Simulation summary

- LiRbCl$_{2}$ (P4/nmm), Br substitutional on Cl (4-fold site), x_Br = 6.25%: r2SCAN calculated largest energy gap near the Fermi level 5.424 eV, calculated energy separation between the highest filled and lowest empty states 5.424 eV
- α-SrCN2 (Pnma): r2SCAN+rVV10+SOC calculated largest energy gap near the Fermi level 3.859 eV, calculated energy separation between the highest filled and lowest empty states 3.859 eV
- Sn2TiO4 (P42/mbc), Na substituting for Sn, 1 in 8: HLE17 calculated largest energy gap near the Fermi level 1.004 eV, calculated energy separation between the highest filled and lowest empty states 0.000 eV [lab value: Sn2TiO4 (P42/mbc): optical gap = 1.5 eV (roughly, the onset of the photovoltage, at an unstated temperature, by surface photovoltage spectroscopy, on a powder)]
- Zn$_{2}$MgO$_{3}$ (I$\bar{4}$m2): optB88-vdW calculated largest energy gap near the Fermi level 1.696 eV, calculated energy separation between the highest filled and lowest empty states 1.696 eV [lab value: Zn2MgO3 (alloy, P63mc): band gap = 3.99 eV (film, optical transmission)]
- Nb$_{3}$NaO$_{8}$ (Ibam), W substitutional on Nb (8-fold site), site fraction 1/6: LDA (remark: doubtful: the moment doesn't fit the electron count, so bands are partly filled on this k-mesh) calculated largest energy gap near the Fermi level 2.241 eV, calculated energy separation between the highest filled and lowest empty states 0.000 eV
- ZrSiO$_{4}$ (I4$_{1}$/amd), Ga substitutional on Si, site fraction 1/6: HSE06 calculated largest energy gap near the Fermi level 5.970 eV, calculated energy separation between the highest filled and lowest empty states 0.000 eV, net spin magnetic moment per cell 1 μ_B, maximum local spin moment 0.124 μ_B [lab value: undoped ZrSiO4 (body-centred tetragonal, I41/amd): band gap = 6.5 eV (approximate)]
- ZrHf$_{3}$S$_{4}$Se$_{4}$ (P2/m), neutral interstitial Zr, supercell of 24 atoms: r2SCAN+D3(BJ) calculated largest energy gap near the Fermi level 0.214 eV, calculated energy separation between the highest filled and lowest empty states 0.000 eV
- Zr$_{4}$HfSe$_{10}$ (C2/m), Cl substitutional on Se (site 3 of 5), site fraction 1/30: HSE06+D3(BJ) calculated largest energy gap near the Fermi level 0.986 eV, calculated energy separation between the highest filled and lowest empty states 0.000 eV
- SnMgGe$_{2}$O$_{7}$ (C2), S substitutional on O (site 3 of 4), x_S = 14.3%: AM05 calculated largest energy gap near the Fermi level 2.181 eV, calculated energy separation between the highest filled and lowest empty states 2.181 eV
- In$_{3}$SeF$_{7}$, neutral F-site vacancy (site 1 of 3) in a sheet, supercell of 33 atoms: HISS calculated largest energy gap near the Fermi level 4.294 eV, maximum local spin moment 0.052 μ_B
- 2H-SnS$_{2}$ (P$\bar{3}$m1), Co substitutional on Sn, site fraction 1/9: HSE06 calculated largest energy gap near the Fermi level 1.775 eV, calculated energy separation between the highest filled and lowest empty states 0.000 eV [lab value: undoped SnS2 (2H polytype, hexagonal layered, P-3m1): band gap = 2.25 eV (single crystal, 300 K, FTIR optical absorption)]
- CuAu-type InCuS$_{2}$, Hf substitutional on In, site fraction 1/8: HSE06 calculated largest energy gap near the Fermi level 1.274 eV, calculated energy separation between the highest filled and lowest empty states 0.000 eV [lab value: undoped InCuS2 (chalcopyrite, I-42d): band gap = 1.53 eV]
- Si$_{3}$Ge$_{2}$Sn (I$\bar{4}$m2): HSE06 calculated largest energy gap near the Fermi level 0.698 eV, calculated energy separation between the highest filled and lowest empty states 0.698 eV
- SnGeSi$_{2}$Se$_{8}$ (C2), neutral Se-site vacancy (site 3 of 4), supercell of 48 atoms: r2SCAN+D3(BJ)-ATM calculated largest energy gap near the Fermi level 1.654 eV, calculated energy separation between the highest filled and lowest empty states 1.654 eV
- TiSi$_{3}$O$_{8}$ (P3), neutral interstitial Si, supercell of 36 atoms: DD-RSH-CAM (remark: doubtful) calculated largest energy gap near the Fermi level 4.607 eV
- SnRhZrLi (F$\bar{4}$3m), neutral Li-on-Zr antisite defect, supercell of 32 atoms: HSE06 calculated largest energy gap near the Fermi level 1.431 eV, calculated energy separation between the highest filled and lowest empty states 0.000 eV